rhombohedral ordered Sn0.5Ge0.5Se0.5Te0.5 (#160)
functional: PBEsol
remark: doubtful: the gap is so narrow that the bands may be inverted
effective mass of electrons: 0.11 m0

tetragonal K2PtH4 (#139), (100)-oriented surface, 5.7 Å slab
functional: PBEsol
calculated lowest direct bandgap: 3.067 eV

tetragonal RuFe2Pd (#123)
functional: PBEsol
remark: not the ground state
a-axis lattice constant: 2.973 angstrom
c lattice constant: 5.884 angstrom
ρ_calc: 10.19 g/cm3
average nearest-neighbor distance: 2.544 angstrom
minimum distance between any two atoms: 2.522 angstrom

hexagonal Li5Zn (#189)
functional: WC
near-Fermi-level density of states (DOS, window half-width ≈ 0.4 eV): 0.409 states/eV per atom

cubic ordered SnAs0.25P0.75 (#221)
functional: PBE+D3(BJ)
near-Fermi-level density of states (DOS, window half-width ≈ 0.4 eV): 0.338 states/eV per atom
ΔH_mix relative to SnP (Fm-3m) and SnAs (Fm-3m): 12.12 meV/atom
G_VRH: 42.75 GPa
Young's modulus (Voigt–Reuss–Hill average): 108.2 GPa
maximum phonon frequency at Γ (simulation cell): 225.3 1/cm
isotropic Poisson ratio (VRH): 0.266

NiO2, neutral Ni vacancy in a sheet, under -1.5% of biaxial strain in its plane, 36-atom cell
functional: HSE06
remark: doubtful
calculated maximum bandgap in the neighbourhood of the Fermi energy: 0.924 eV

B3 aluminium phosphide
functional: PBE0
calculated maximum bandgap in the neighbourhood of the Fermi energy: 3.185 eV
calculated occupied-unoccupied gap: 3.185 eV
experimental value: band gap 2.45 eV (300 K, indirect absorption edge)

Hf3SSe5 (Cm), sheet, 2 layers
functional: PBE+D3(BJ)
conduction band minimum below the vacuum level: 5.03 eV

diamond-cubic germanium (#227), (111)-oriented surface, 10.0 Å film with H-terminated surfaces
functional: HSE06
conduction band minimum below the vacuum level: 3.85 eV

indium(III) antimonide, film with its surfaces parallel to the (110) planes, ≈9-Å-thick layer
functional: PBE0@PBE
calculated lowest direct bandgap: 2.063 eV

tetragonal ordered InP0.125As0.875 (#121), neutral vacant In site (Va_{In}) (next to 3 As and 1 P), simulation box of 32 atoms
functional: PBEsol
average displacement of first-nearest-neighbor atoms away from the defect site: -0.320 angstrom
maximum atomic displacement in the host lattice: 0.408 angstrom

IrWO5 (Amm2), (010) surface, 3.9 Å film
functional: PET-OMat-S (machine-learned potential)
specific surface energy: 0.52 J/m2